Simulation summary

Task: estimate the r2SCAN result for zinc-blende cadmium sulfide(110) surface (No. 216) (16.7 Å thick film).
Answer: conduction band minimum below the vacuum level 4.48 eV
In experiments on CdS (P63mc), the electron affinity is 4.5 eV (n-type).

Q: What does LDA give for a sheet of α-GeSe (Pnma) (4 layers)?
A: The conduction band minimum below the vacuum level is 4.00 eV.
As measured, GeSe (Pnma) has an electron affinity of 4.27 eV (ionisation energy less the band gap).

Task: estimate the HSE06@PBE result for the (010) surface of InAl3As4 (Cm) (8.2 Å film).
Answer: conduction band minimum below the vacuum level 3.86 eV

Q: What does PBE0@PBE give for Al3GaAs3Sb(010) surface (No. 8) (4.1 Å thick film)?
A: The conduction band minimum below the vacuum level is 3.13 eV.